## K₂N₂O₅ [#1]
mBJ results
calculated largest eigenvalue gap in the neighborhood of the Fermi level: 4.130 eV
calculated gap between the highest occupied and lowest unoccupied levels: 4.130 eV

## NaSrLaF₆ [#143], Hᵢ× defect, 27-atom cell
DFT-HSE06 results
calculated largest eigenvalue gap in the neighborhood of the Fermi level: 5.736 eV
calculated gap between the highest occupied and lowest unoccupied levels: 5.736 eV
net μ_spin per cell: 1 μB
highest spin magnetic moment among all atomic sites: 0.776 μB

## NaCa₂TlI₆ [#38], Te_{I} defect (site 1 of 4), 1 in 18
DFT-PBEsol results
calculated largest eigenvalue gap in the neighborhood of the Fermi level: 2.622 eV
calculated gap between the highest occupied and lowest unoccupied levels: 0.070 eV

## Ba₂SiO₂S₂ [#11], Cl_{S} defect (5-fold site), 1 in 8
DFT (LDA) results
remark: doubtful
calculated largest eigenvalue gap in the neighborhood of the Fermi level: 1.845 eV

## ScGaAlN₃ [#186], C_{N} defect (next to 3 Al and 1 Sc), 1 in 18
DFT-HSE06 results
remark: doubtful
calculated largest eigenvalue gap in the neighborhood of the Fermi level: 2.062 eV

## Pb₃O₄ (lead tetroxide) [#135], B_{O} defect (site 1 of 2), 1 in 16
DFT-r2SCAN results
calculated largest eigenvalue gap in the neighborhood of the Fermi level: 0.575 eV
calculated gap between the highest occupied and lowest unoccupied levels: 0.575 eV
expt.: undoped Pb3O4 (red lead, P42/mbc): band gap 2.25 eV

## InAsS₃, V_{S}× defect (next to 1 As and 2 In) in a sheet, 20-atom cell
SCAN results
calculated largest eigenvalue gap in the neighborhood of the Fermi level: 1.050 eV
calculated gap between the highest occupied and lowest unoccupied levels: 1.050 eV

## ScTl₂BiSe₄ [#10], Tl_{Bi}× defect, 32-atom cell
DFT-HSE06 results
remark: doubtful
calculated largest eigenvalue gap in the neighborhood of the Fermi level: 0.217 eV

## Cd₃AsI₃ [#6]
HISS results
calculated largest eigenvalue gap in the neighborhood of the Fermi level: 2.113 eV
calculated gap between the highest occupied and lowest unoccupied levels: 2.113 eV

## Pb7S5Se2 [C2/m]
DFT-r2SCAN results
calculated largest eigenvalue gap in the neighborhood of the Fermi level: 0.669 eV
calculated gap between the highest occupied and lowest unoccupied levels: 0.669 eV

## MgCdZn₆Se₈ [#115]
B3PW91 results
calculated largest eigenvalue gap in the neighborhood of the Fermi level: 2.614 eV
calculated gap between the highest occupied and lowest unoccupied levels: 2.614 eV

## Mo₂S₂SeTe [#187]
HSE06+D3(BJ) results
calculated largest eigenvalue gap in the neighborhood of the Fermi level: 0.607 eV
calculated gap between the highest occupied and lowest unoccupied levels: 0.607 eV

## CsVI3 [P63/mmc], neutral V interstitial, 30-atom cell
DFT-PBEsol results
remark: not the ground state
calculated largest eigenvalue gap in the neighborhood of the Fermi level: 0.445 eV
calculated gap between the highest occupied and lowest unoccupied levels: 0.445 eV

## Li₂O (lithia) [#62], Pd_{Li} defect (3-fold site), 6.25% Pd
DD-r2SCANH results
remark: doubtful
calculated largest eigenvalue gap in the neighborhood of the Fermi level: 5.061 eV
expt.: undoped Li2O (Fm-3m): optical gap 6.6 eV (optical absorption)

## GeS [P21/m]
optB86b-vdW results
calculated largest eigenvalue gap in the neighborhood of the Fermi level: 0.480 eV
calculated gap between the highest occupied and lowest unoccupied levels: 0.480 eV
expt.: GeS (orthorhombic layered, Pnma): band gap 1.69 eV (80 K, optical absorption)

## RbAuI₄O₁₂ [#1]
WC results
calculated largest eigenvalue gap in the neighborhood of the Fermi level: 2.227 eV
calculated gap between the highest occupied and lowest unoccupied levels: 2.227 eV
expt.: RbAuI4O12 (C2): band gap 2.5 eV

## Cd₆STe₅ [#156], Al_{Cd} defect (site 4 of 6), 1 in 18
BEEF-vdW results
calculated largest eigenvalue gap in the neighborhood of the Fermi level: 0.432 eV
calculated gap between the highest occupied and lowest unoccupied levels: 0.000 eV

## hexagonal LaH3O3 [P63/m], neutral H vacancy, 28-atom cell
mBEEF results
calculated largest eigenvalue gap in the neighborhood of the Fermi level: 3.168 eV
calculated gap between the highest occupied and lowest unoccupied levels: 1.194 eV

## Cu3PSSe3 [Cm]
M06-2X results
calculated largest eigenvalue gap in the neighborhood of the Fermi level: 3.678 eV
calculated gap between the highest occupied and lowest unoccupied levels: 3.678 eV

## Cu₃Nb₂O₈ [#2], Be_{Cu} defect (site 1 of 2), 1 in 6
DFT-HSE06 results
remark: not the ground state; doubtful
calculated largest eigenvalue gap in the neighborhood of the Fermi level: 2.845 eV
expt.: Cu3Nb2O8 (P-1): band gap 2.5 eV (film, 145 nm, 295 K, UV-vis absorption edge)

## 2H-SiC [P63mc], Pb substituting for Si, 6.25% Pb
DSH results
calculated largest eigenvalue gap in the neighborhood of the Fermi level: 3.503 eV
calculated gap between the highest occupied and lowest unoccupied levels: 3.503 eV
expt.: undoped SiC (2H, P63mc): band gap 3.2 eV

## calcium titanate-type magnesium aluminum oxide, Au_{Mg} defect, 1 in 10
DFT-HSE06 results
calculated largest eigenvalue gap in the neighborhood of the Fermi level: 2.667 eV
calculated gap between the highest occupied and lowest unoccupied levels: 2.462 eV
net μ_spin per cell: 1 μB
highest spin magnetic moment among all atomic sites: 0.537 μB

## Al₃P₂As [#115]
DFT-PBEsol results
calculated largest eigenvalue gap in the neighborhood of the Fermi level: 1.301 eV
calculated gap between the highest occupied and lowest unoccupied levels: 1.301 eV

## RbBeCl₃ [#12], Hᵢ× defect, 30-atom cell
HSE12s results
calculated largest eigenvalue gap in the neighborhood of the Fermi level: 4.621 eV
calculated gap between the highest occupied and lowest unoccupied levels: 4.621 eV
net μ_spin per cell: 1 μB
highest spin magnetic moment among all atomic sites: 0.783 μB

## MgCN₂ (magnesium carbodiimide) [#166], Hf_{Mg} defect, 1 in 16
DFT-HSE06 results
calculated largest eigenvalue gap in the neighborhood of the Fermi level: 4.156 eV
calculated gap between the highest occupied and lowest unoccupied levels: 0.000 eV

## beta-vanadia [#11], Se_{V} defect (4-fold site), 1 in 8
MGGAC results
calculated largest eigenvalue gap in the neighborhood of the Fermi level: 0.923 eV
calculated gap between the highest occupied and lowest unoccupied levels: 0.642 eV
expt.: V2O5 (phase not stated): optical gap 2.2 eV (undoped)

## As2Te3, Cl substituting for Te (3-fold site) in a sheet, 8.33% Cl
DFT-PBEsol results
remark: doubtful: the moment doesn't fit the electron count, so bands are partly filled on this k-mesh
calculated largest eigenvalue gap in the neighborhood of the Fermi level: 0.635 eV
calculated gap between the highest occupied and lowest unoccupied levels: 0.000 eV

## GaAl₂P₃ [#186], V_{P}× defect (next to 3 Al and 1 Ga), 36-atom cell
CAM-B3LYP results
calculated largest eigenvalue gap in the neighborhood of the Fermi level: 1.695 eV
calculated gap between the highest occupied and lowest unoccupied levels: 0.000 eV
net μ_spin per cell: 1 μB
highest spin magnetic moment among all atomic sites: 0.176 μB

## alpha-tin(II) selenide [#62], Cl_{Se} defect, 12.5% Cl
DFT-HSE06 results
calculated largest eigenvalue gap in the neighborhood of the Fermi level: 0.586 eV
calculated gap between the highest occupied and lowest unoccupied levels: 0.000 eV
expt.: undoped SnSe (orthorhombic GeS type, Pnma): band gap 0.9 eV

## stannite Cu2CdSnSe4 [I-42m], C substituting for Se, 1 in 16
DFT-HSE06 results
remark: doubtful: the run may have ended in a false, metastable or unconverged electronic or spin state
calculated largest eigenvalue gap in the neighborhood of the Fermi level: 0.476 eV
calculated gap between the highest occupied and lowest unoccupied levels: 0.000 eV
expt.: undoped Cu2CdSnSe4 (I-42m): band gap 0.96 eV

## Be₃ZnTe₄ [#215], B_{Be} defect, 16.7% B
DFT-HSE06 results
calculated largest eigenvalue gap in the neighborhood of the Fermi level: 1.064 eV
calculated gap between the highest occupied and lowest unoccupied levels: 0.000 eV

## Sc3Cd2InO8 [Cm], Ga substituting for Cd (site 2 of 2), 25% Ga
AM05 results
calculated largest eigenvalue gap in the neighborhood of the Fermi level: 1.895 eV
calculated gap between the highest occupied and lowest unoccupied levels: 0.000 eV